According to PET-OMAD-S (machine-learned potential), Sn3S2Se (space group Immm) (-2% biaxial strain in the (100) plane) has a volume per atom of 24.0 Å^3/atom. According to WC, MgZnO2 (space group R3m, No. 160) (+0.5% (0001) biaxial strain) has a volume per atom of 12.0 Å^3/atom. Experimentally, CaAgAs (P-62m) has a volume of 21.32 Å³/atom (diffraction). At the DFT-PBE level, CaAgAs (space group P63/mmc, No. 194) shows a volume per atom of 22.9 Å^3/atom. Measurements on unstrained SrTiO3 (Pm-3m) find a volume of 11.91 Å³/atom (diffraction). According to PBE+U, cubic SrTiO3 (space group Pm-3m) (+0.8% biaxial strain in the (001) plane) has a volume per atom of 12.6 Å^3/atom. At the PET-OMat-S (machine-learned potential) level, GaAlNP (space group P3m1, No. 156) shows a volume per atom of 15.9 Å^3/atom. At the PET-OMat-S+D3(BJ) (machine-learned potential) level, Ge5SiN8 (space group R-3m, No. 166) shows a volume per atom of 9.7 Å^3/atom. Measurements on unstrained SiO2 (P41212) find a volume of 14.40 Å³/atom (338 K, diffraction). At the DFT (LDA) level, alpha-cristobalite SiO2 (space group P41212) (+1% biaxial strain in the (110) plane) shows a volume per atom of 14.2 Å^3/atom. At the DFT-PBEsol level, TiRe3S4Te4 (space group R3m, No. 160) shows a volume per atom of 21.5 Å^3/atom.